{"formula": "InAl2", "sg": "P-3m1", "case": "-3% biaxial strain in the (0001) plane", "xc": "r²SCAN", "strain perpendicular to the (0001) plane [%]": 3.355}
{"formula": "RbCdInI4Br2", "sg": "C2", "case": "ε_biax = +0.75% in the (001) plane", "xc": "HSE", "computed minimum direct energy gap [eV]": 3.042, "E_strained − E_unstrained [meV atom⁻¹]": 0.357, "⟨σ_∥⟩ (tension positive) [GPa]": 0.195}
{"formula": "FeAl5", "sg": "P-62m", "case": "spins alternating (10-10) planes", "xc": "r²SCAN", "cell volume per atom [Å3/atom]": 14.3}
{"formula": "C2N2Te3", "sg": "Pnma", "xc": "LDA", "cell volume per atom [Å3/atom]": 23.6}
{"formula": "Co2Pt6Ni", "sg": "Fmmm", "xc": "PET-OMat-S (machine-learned potential)", "Voigt–Reuss–Hill shear modulus [GPa]": 86.71, "aggregate Young's modulus Y (VRH) [GPa]": 227.8, "Hill-averaged Poisson ratio": 0.313, "polycrystalline longitudinal elastic wave velocity v_l [km s⁻¹]": 4.262, "transverse sound velocity v_t of the polycrystalline aggregate [km s⁻¹]": 2.222, "Debye temperature (elastic) [K]": 306.0}
{"formula": "V3Cr3RhGa", "sg": "R3", "case": "with the lattice vectors of V3Mo3RhGa", "xc": "r²SCAN", "remark": "doubtful", "net magnetization [μ_B/atom]": 0.39}
{"formula": "MnPd8", "sg": "I4/mmm", "case": "ferromagnetic", "xc": "GGA-PBEsol", "net magnetization [μ_B/atom]": 0.57}
{"formula": "ε-Ti2N", "sg": "P42/mnm", "case": "+1.2% biaxial strain in the (110) plane", "xc": "r²SCAN", "cell volume per atom [Å3/atom]": 12.6, "observed": "unstrained Ti2N (P42/mnm): volume 12.37 Å³/atom (diffraction)"}
{"formula": "K2ZrTiO6", "sg": "Cm", "xc": "PET-OMAD-S (machine-learned potential)", "cell volume per atom [Å3/atom]": 13.2}
{"formula": "Si2H8NO2P", "sg": "P21/c", "xc": "HSE06+D3", "computed energy gap [eV]": 4.32}
{"formula": "Hf3ZrO8", "sg": "P-4m2", "case": "ε_biax = -1% in the (001) plane", "xc": "vdW-DF-C09", "m_e* [m₀]": 1.02}
{"formula": "Sc3SiS2", "sg": "Immm", "case": "-1% biaxial strain in the (001) plane", "xc": "GGA-PBEsol", "DOS within ~0.2 eV of E_F [states/eV per atom]": 0.317, "E_strained − E_unstrained [meV atom⁻¹]": 2.273, "⟨σ_∥⟩ (tension positive) [GPa]": -2.058}
{"formula": "PbHfSiO5", "sg": "C2/c", "xc": "MACE-MPA-0 (machine-learned potential)", "cell volume per atom [Å3/atom]": 14.1}
{"formula": "Y5Ge2O12", "sg": "C2/m", "case": "uniaxial strain ε = -3.6% along [100]", "xc": "GGA-PBEsol", "DOS within ~0.4 eV of E_F [states/eV per atom]": 0.675, "E_strained − E_unstrained [meV atom⁻¹]": 11.08, "uniaxial stress (+ tensile, − compressive) [GPa]": -7.710}
{"formula": "MnGaNO", "sg": "Pca2_1", "xc": "mBJ", "remark": "not the ground state", "net magnetization [μ_B/atom]": 1.25}
{"formula": "F", "sg": "R-3m", "xc": "vdW-DF2", "remark": "doubtful", "hole effective mass (harmonic mean over directions) [m₀]": 3.423}
{"formula": "AuH4WNTe4", "sg": "I-4", "xc": "SCAN+rVV10", "cell volume per atom [Å3/atom]": 21.0}
{"formula": "RuNi4Al5", "sg": "P4/mmm", "case": "uniaxial strain ε = -0.75% along [001]", "xc": "OFR2", "DOS within ~0.2 eV of E_F [states/eV per atom]": 0.483}
{"formula": "HfZrPt2AlBi", "sg": "I-4", "case": "uniaxial strain ε = -2% along [001]", "xc": "r²SCAN", "cell volume per atom [Å3/atom]": 21.1}
{"formula": "Ti2InN MAX phase", "case": "+1.6% biaxial strain parallel to (10-10), zero out-of-plane strain", "xc": "GGA-PBEsol", "DOS within ~0.2 eV of E_F [states/eV per atom]": 0.589, "E_strained − E_unstrained [meV atom⁻¹]": 7.561, "⟨σ_∥⟩ (tension positive) [GPa]": 5.343}
{"formula": "monoclinic MgWO4", "case": "ε_biax = +1% in the (001) plane", "xc": "BLYP", "computed energy gap [eV]": 3.32, "observed": "unstrained MgWO4 (P2/c): band gap 4.95 eV (77 K, excitation threshold of thermally stimulated luminescence)"}
{"formula": "PtInPb", "sg": "P4/nmm", "xc": "GGA-PBEsol", "remark": "without LO-TO splitting", "highest-frequency Γ mode without LO–TO splitting [cm-1]": 150}
{"formula": "Fe2Al3Ga", "sg": "Fd-3m", "xc": "GGA-PBEsol", "DOS within ~0.4 eV of E_F [states/eV per atom]": 0.685, "Voigt–Reuss–Hill shear modulus [GPa]": 75.77, "aggregate Young's modulus Y (VRH) [GPa]": 194.5, "c11 [GPa]": 275.0, "c12 [GPa]": 86.78, "c44 [GPa]": 65.52}
{"formula": "gahnite (ZnAl2O4)", "case": "uniaxial strain ε = -1% along [110]", "xc": "vdW-DF3-opt1", "computed energy gap [eV]": 4.02}
{"formula": "CrCo2Te4", "sg": "C2/m", "xc": "BLYP", "net magnetization [μ_B/atom]": 0.55}
{"formula": "TbPt2Si2", "sg": "I4/mmm", "xc": "MACE-MPA-0 (machine-learned potential)", "heat of formation [eV/atom]": -1.05}
{"formula": "Mg3HgN2O", "sg": "P4/mmm", "xc": "r²SCAN", "cell volume per atom [Å3/atom]": 11.8}
{"formula": "Hf4Ni3", "sg": "P6/mmm", "case": "on the lattice of Ta4Ni3", "xc": "MACE-MPA-0 (machine-learned potential)", "c44 [GPa]": 38.22, "Hill-averaged Poisson ratio": 0.365, "polycrystalline longitudinal elastic wave velocity v_l [km s⁻¹]": 4.691, "transverse sound velocity v_t of the polycrystalline aggregate [km s⁻¹]": 2.161, "Debye temperature (elastic) [K]": 294.7}
{"formula": "Ga3InN2As2", "sg": "Pm", "xc": "r²SCAN", "In-site bond distance averaged over the first neighbor shell [Å]": 2.175}
{"formula": "Cd3AsCl2Br", "sg": "Pm", "xc": "MACE-MPA-0 (machine-learned potential)", "wavenumber of the lowest-lying optical phonon at the Brillouin zone centre (negative if imaginary) [cm-1]": 25.21}
{"formula": "BaNi2Ga5", "sg": "Immm", "xc": "SevenNet-l3i5 (machine-learned potential)", "bulk modulus B [GPa]": 48}
{"formula": "Mg2Cu", "sg": "Fm-3m", "xc": "PET-OMat-S (machine-learned potential)", "total-energy difference E − E_P-3m1 [meV atom⁻¹]": -51.69}